Calculated properties

B3LYP predicts that VOF2 (space group Imm2) (spins up-up-down-down) has a calculated band gap E_g of 3.69 eV.

HSE predicts that Ge8H26Al2N4 (space group P-1) has a calculated band gap E_g of 4.66 eV.

vdW-DF2 gives CdLi5 (space group P-62m) a calculated band gap E_g of 0.00 eV.

HISS predicts that Fe3CoPdIr (space group P3m1) has a calculated band gap E_g of 0.00 eV.

GW (G0W0 from HSE06) gives La2GeBr2 (space group P-3m1) (in the unit cell of La2SiBr2) a calculated band gap E_g of 0.75 eV.

HSE gives Pb2Mg3S4Se (space group R3m) a calculated band gap E_g of 1.50 eV.

HSEsol predicts that GaSBr (space group Amm2) has a calculated band gap E_g of 3.33 eV.

HISS gives SrCuO2 (space group Cmcm) (remark: doubtful) a calculated band gap E_g of 1.52 eV. Experiment gives it an optical gap of 1.42 eV (roughly, for light polarised along the Cu–O chains, at 300 K, by optical absorption and photoreflectance, on a single crystal).

HSE gives Pb3Au2Zn2P4 (space group P-3m1) (shear strain of +3.6% between the [11-20] and [0001] directions) a calculated band gap E_g of 0.00 eV.

HSEsol predicts that LaAgAuGa2 (space group P4/nmm) (on the lattice of LaRhAuGa2) has a calculated band gap E_g of 0.00 eV.

evGW0@PBEsol predicts that C2H4N4 (space group P2_1/c) (at a pressure of 1.5 GPa) has a calculated band gap E_g of 8.08 eV.

LDA gives TaSn2SSe5 (space group P3m1) (-0.75% biaxial strain in the (0001) plane) a calculated band gap E_g of 0.00 eV.

LDA predicts that RuPt2NiAl4 (space group Cmmm) (+2% biaxial strain in the (010) plane) has a calculated band gap E_g of 0.00 eV.

HSE gives Ga3Se2 (space group R-3m) a calculated band gap E_g of 0.00 eV.

B1WC predicts that CaLa2ZrO6 (space group R3) has a calculated band gap E_g of 5.82 eV.

HSE predicts that Ga6InP6Sb (space group R3m) has a calculated band gap E_g of 0.57 eV.